CuPt2 in I4/mmm, lattice parameters set to Co2Cu values
functional: DFT (PBEsol)
D(E) averaged from about 0.2 eV below to about 0.2 eV above EF: 0.924 states/eV per atom
mean Fermi speed: 4.520 10⁵ m/s

WNbO4 in Cmmm, at 4 GPa
functional: DFT (PBEsol)
D(E) averaged from about 0.2 eV below to about 0.2 eV above EF: 0.507 states/eV per atom

SnS2, free-standing 2D crystal
functional: r2SCAN meta-GGA
calculated lowest direct band-gap energy E_dir: 2.138 eV

rhombohedral TiBaO3, uniaxial [0001] strain of +3%, laterally clamped
functional: PW91
remark: doubtful
hole conductivity effective mass (directional harmonic mean): 1.259 m_0

VPtTe4 in P2/m
functional: DFT-LDA
D(E) averaged from about 0.2 eV below to about 0.2 eV above EF: 0.648 states/eV per atom
spin polarization near the Fermi level: 42.02 %
maximum atom-resolved spin moment: 1.357 μB

ordered AlP0.25As0.5Sb0.25 in Pmm2
functional: GFN1-xTB (tight binding)
V/N: 22.3 A^3/atom

VTi3O8 in C2/m, under biaxial strain of +0.75% in the (100) plane
functional: MACE-MPA-0 (machine-learned potential)
V/N: 10.7 A^3/atom

MoSeTe in P-6m2, +0.75% uniaxial strain along [1-100]
functional: PBE+D3(BJ)
elastic strain energy: 0.503 meV per atom
uniaxial normal stress (compression negative): 1.113 GPa

ZrC in Fm-3m, lattice parameters set to NbC values
functional: MACE-MPA-0 (machine-learned potential)
bulk modulus: 396 GPa
experiment: unstrained ZrC (rock salt, Fm-3m): bulk modulus 223 GPa (single crystal, from measured single-crystal elastic constants)

CdF2 in P42/mnm
functional: DFT (PBE)
V/N: 16.0 A^3/atom
experiment: CdF2 (Fm-3m): volume 13.03 Å³/atom (diffraction)

Ta2Si in I4/mcm, under biaxial strain of +2% in the (100) plane
functional: MACE-MPA-0 (machine-learned potential)
lowest zone-center optical phonon frequency (negative if imaginary): 84.92 cm-1

Sn2Pd3Ni3 in Pmm2
functional: r2SCAN meta-GGA
D(E) averaged from about 0.2 eV below to about 0.2 eV above EF: 0.510 states/eV per atom

AlScP2 in P3m1
functional: DFT-LDA
remark: doubtful: it includes the strain energy of another functional's geometry
E_form: -0.69 eV per atom

Na2Si2O5 in Ccc2, -0.5% biaxial strain in the (001) plane
functional: DFT (PBE)
elastic strain energy: 0.424 meV per atom
average in-plane stress (tensile positive): -0.736 GPa

SnCu2Au in P-6m2
functional: SevenNet-l3i5 (machine-learned potential)
lowest zone-center optical phonon frequency (negative if imaginary): 75.34 cm-1

ordered MnS0.8Se0.2 in R3m
functional: DFT (PBEsol)
E_form: -0.32 eV per atom